Calculated properties

| Formula | Space group | Method | Atomic volume [Å³ per atom] | lab value |
|---|---|---|---|---|
| Tb2CF2 | P-3m1 | r²SCAN+D4 | 14.8 | - |
| MgAl2SiN4 | Pmn2_1 | r²SCAN+rVV10 | 10.5 | - |
| InGeTe3 | R-3 | r²SCAN | 33.5 | - |
| Tl6TeO12 | R-3 | r²SCAN+rVV10 | 13.5 | volume = 13.32 Å³/atom (diffraction) |
| AlSbSe3 | Cmc2_1 | HSE06+D3 | 26.1 | - |
| chalcopyrite zinc tin arsenide | - | rev-vdW-DF2 | 25.8 | volume = 25.04 Å³/atom (diffraction) |
| TiMoN2 | P-6m2 | HSE06 | 9.5 | - |
| Y5CuPb3 | P6_3/mcm | r²SCAN | 27.1 | - |